Simulation summary

We ran DD-RSH-CAM with spin-orbit coupling on ordered Cs$_{0.5}$Li$_{0.5}$Cl in P4/nmm, #129 and found that its calculated band gap is 8.80 eV.
When Tl$_{3}$VSe$_{4}$ in I$\bar{4}$3m, #217 (start: r²SCAN) is calculated with GW (G0W0@r2SCAN), the calculated band gap is 2.46 eV.
We ran VASP (PBE) on Si-containing Ge(001) at +1.5% strain in equilibrium with a reservoir of Bi at Δμ = −0.04 eV and found that its surface energy is 0.302 J/m², its clearing potential is -0.588 eV, its mean surface stress is -0.107 N/m, its distance to a phase boundary is 0.55 eV and its segregation energy is 0.0901 eV.
We ran r2SCAN+rVV10 on TlSbO3 in Fd-3m and found that its volume is 14.8 Å³/atom. Experimentally, TlSbO3 (P6322) has a volume of 17.40 Å³/atom (diffraction).
We ran r2SCAN on Co$_{2}$TaIn in Fm$\bar{3}$m, #225 and found that its density is 11.97 g/cm³, its cohesive energy is 5.10 eV/atom and its states at Fermi level is 0.194 per eV per atom.
When Sr$_{4}$Ca$_{2}$Se$_{3}$Cl$_{6}$ in C2/m, #12 is calculated with r2SCAN+rVV10, the density is 3.39 g/cm³, the energy above competing phases is 70 meV/atom and the cohesive energy is 4.51 eV/atom.
When Sr$_{2}$MnNbO$_{6}$ in I4/m, #87 is calculated with r2SCAN, the magnetic moment is 0.00 μB/atom.
When MoS2: monolayer MoS2 with 3 H added and 1 S removed, structure 970cc3 is calculated with r2SCAN, the energy from the start is -1.18 eV.
When ZnTe grown at 1000 °C (anion share 0.3) with P at a doping level of 10^19.8 cm⁻³ is calculated with VASP (PBEsol with hybrid band edges), the log10 of the holes per cm³ is 19.75, the acceptor level is 0.0447 eV, the log10 of the compensating charge per cm³ is 18.81 and the supersaturation is 0.244 eV.
When ordered TiTa$_{0.5}$Nb$_{0.5}$ in Immm, #71 is calculated with r2SCAN+rVV10, the largest atomic moment is 0.75 μB, the magnetisation is 0.35 T, the size of the spin polarisation at Fermi level is 23 % and the lead of parallel spins over the best other order is 4 meV per magnetic atom.
When SrSnAs$_{2}$ in I4/mcm, #140 is calculated with r2SCAN+rVV10, the energy of the cheapest swap of two unlike atoms is 1.97 eV.
When the (100) surface of YPdPb in F$\bar{4}$3m, #216 is calculated with r2SCAN+rVV10, the work function is 4.09 eV.